crystal, space group, measured, theory, remark, ΔEf [eV atom⁻¹]
magnesium mercury zinc telluride (MgHg₂Zn₂Te₅), R3m, -, PBEsol, -, -0.36
AsInO₃, Pna2₁, -, PBEsol, -, -1.37
Cd5ZnS2Te4, P3m1, -, r²SCAN+SOC, -, -0.61
HgCd3Te4, Pmm2, -, PET-MAD-S 1.6 (machine-learned potential), -, -0.49
yttrium zirconium titanium phosphide (YZrTi₂P₂), I4mm, -, HSE06, -, -1.24
ZrNbCGe, P3̄m1, -, PET-MAD-S 1.6 (machine-learned potential), -, -0.78
copper arsenide (Cu₂As), P4/nmm, -, optB86b-vdW, -, 0.02
Cd4HgS5, I-4m2, -, HSE06, -, -0.68
intermetallic BaPtZn, P6₃/mmc, -, r²SCAN, -, -0.73
scandium indium tin carbide (Sc₄InSnC₂), P6̄m2, -, HSE06, -, -0.77
intermetallic CaHfNi₂, P4/mmm, -, mBEEF, -, -0.31
intermetallic SrCaLa₂Cu, P4/mmm, -, PBEsol, -, 0.12
magnesium lead tin telluride (MgPb₂Sn₂Te₅), Imm2, -, r²SCAN+rVV10+SOC, -, -0.45
Li3Au3H4F2, Cm, -, PET-MAD-S 1.6 (machine-learned potential), -, -0.92
SnSiO4, P63, -, MACE-MPA-0+D3(BJ) (machine-learned potential), -, -2.20
Cd2PbS3, P63mc, -, r²SCAN, -, -0.68
Ca₂CrSbO₆, C2/m, -, HSE06, -, -2.40
ScLiSSe, R3m, -, GAM, -, -1.28
ordered Cd₀.₂Zn₀.₈O, R3m, -, LDA, doubtful: it includes the strain energy of another functional's geometry, -1.58
TaW5, P-3m1, -, HSE06, -, -0.07
BaSr₃AsSbBr₂, Pm, -, r²SCAN, -, -1.83
CdGa₂Se₄ (cadmium gallium selenide), P4̄2m, -, SCAN+rVV10, -, -0.64
In₂Al₃N₄As, R3m, -, PBEsol, -, -0.64
W3V, Cmmm, -, HSE06, -, -0.06
intermetallic TiW₂Al₂, P4/mbm, -, MACE-MPA-0 (machine-learned potential), -, -0.01
BaRh₂AsP, I4mm, -, PBEsol, -, -0.95
AsGa₂Al₂N₅, R3m, -, SevenNet-l3i5 (machine-learned potential), -, -0.59
CaRhGa3, I4mm, -, LDA, -, -0.58
Zr2TiC3, Immm, -, PBEsol, -, -0.87
HgZn4S2Se3, R3m, -, PBEsol, -, -0.60
NaTaO₃ (sodium tantalate), Cmmm, "NaTaO3 (orthorhombic perovskite, Pnma): formation enthalpy = -1378 kJ/mol (powder, 298 K, oxide melt solution calorimetry with thermochemical cycle)", LDA, doubtful: it includes the strain energy of another functional's geometry, -2.89
cesium tin lead antimonide (Cs₄SnPbSb₄), I222, -, HSE06, -, -0.41